Calculated properties

## Ge3TeS3Se2 (space group P3m1)
rev-vdW-DF2 results
formation enthalpy: -0.18 eV/atom

## Sn5SiN8 (space group R-3m)
GLLB-SC results
orientationally averaged effective hole mass (harmonic average): 0.989 m_e

## ZrP2O6F2 (space group P-3m1)
vdW-DF3-opt2 results
theoretical band-gap energy: 4.17 eV

## Nb3W3Mo2 (space group Cmm2), +1% strain applied along the [100] axis
SevenNet-l3i5 (machine-learned potential) results
strain-induced change in total energy: 0.895 meV per atom
uniaxial stress (+ tensile, − compressive): 1.702 GPa

## HfN (hafnium nitride) (space group P63/mmc), -0.75% strain applied along the [0001] axis
PBEsol results
mean atomic volume: 11.4 A^3/atom
expt.: unstrained HfN (Fm-3m): volume 11.53 Å³/atom (diffraction)

## CoNiPt2 (space group Pmm2)
WC results
total magnetic moment per atom: 0.82 μB per atom

## ZnAg2Mn2O6 (space group R-3)
rSCAN results
highest spin magnetic moment among all atomic sites: 2.894 μB

## Ca2ScMoO6 (space group C2/m)
MS-PBEl results
remark: doubtful
formation enthalpy: -2.77 eV/atom

## YGe (space group P63/mmc), started as NiAs type
vdW-DF3-opt1 results
density of states within about 0.2 eV of the Fermi energy: 0.867 states/eV per atom
average Fermi velocity: 3.977 10⁵ m/s
energy relative to the Cmcm phase: 344.1 meV per atom

## Sr4Au3Sb (space group I4/mmm), biaxially strained by +1% in the (001) plane
r2SCAN results
density of states within about 0.2 eV of the Fermi energy: 0.535 states/eV per atom
strain-induced change in total energy: 1.450 meV per atom
half-trace of the in-plane stress tensor (compression negative): 0.753 GPa

## Sc2YAlN4 (space group P4mm)
HSE06 results
theoretical band-gap energy: 1.04 eV

## InAl5As3P3 (space group P3m1), -0.75% strain applied along the [11-20] axis
HSE06 results
length of lattice vector a: 3.986 angstrom
lattice parameter c: 19.61 angstrom
theoretical density: 3.510 g/cm3
mean distance to the closest neighbouring atom: 2.409 angstrom
minimum first-shell distance around In: 2.540 angstrom
longest In bond length in the first coordination shell: 2.621 angstrom

## Cu13Co2 (space group C2/m)
r2SCAN results
theoretical density: 9.091 g/cm3
mean distance to the closest neighbouring atom: 2.526 angstrom
length of lattice vector a: 10.73 angstrom
unit cell dimension b: 3.595 angstrom
lattice parameter c: 9.116 angstrom
β (conventional cell): 101.3 degrees

## AuRhS2 (space group P63/mmc)
SevenNet-0 (machine-learned potential) results
remark: without LO-TO splitting
highest phonon wavenumber at q = 0 (without LO–TO splitting): 366 cm^-1

## ordered Mg0.25Hg0.25Zn0.5Te (space group Amm2), biaxially strained by +2% in the (010) plane
HSE06 results
longest Mg bond length in the first coordination shell: 2.820 angstrom
ε⊥ (normal to the (010) plane): -1.488 %

## InBAs2 (space group P3m1)
LDA results
density of states within about 0.2 eV of the Fermi energy: 0.148 states/eV per atom

## Ce2PdRh5B2 (space group I4/mmm)
PBEsol results
remark: doubtful
density of states within about 0.2 eV of the Fermi energy: 1.672 states/eV per atom

## cubic potassium cadmium fluoride
r2SCAN results
theoretical band-gap energy: 3.79 eV

## CoGa2S4 (cobalt thiogallate) (space group I-4), UUD spin structure
PBE0 results
remark: doubtful: the k-mesh, or the interpolation on it, may be too coarse
total energy relative to the calculation initialised with parallel magnetic moments: 0.948 meV per Co atom

## α-silver gallium oxide
HSE06 results
remark: doubtful
orientationally averaged effective hole mass (harmonic average): 0.692 m_e

## C8H6BrN3O2 (space group P-1)
r2SCAN+D3(BJ) results
remark: doubtful
me*: 4.47 m_e

## Ti2Pt3S4Se6 (space group P3m1), at 4 GPa
HSE06+D3(BJ) results
theoretical band-gap energy: 0.00 eV

## V3NbCo2 (space group P4/mmm)
SCAN+rVV10 results
total magnetic moment per atom: 0.55 μB per atom

## NbTe2 (niobium ditelluride) (space group P63/mmc), biaxially strained by +1% in the (0001) plane
r2SCAN+D3(BJ) results
ε⊥ (normal to the (0001) plane): -0.765 %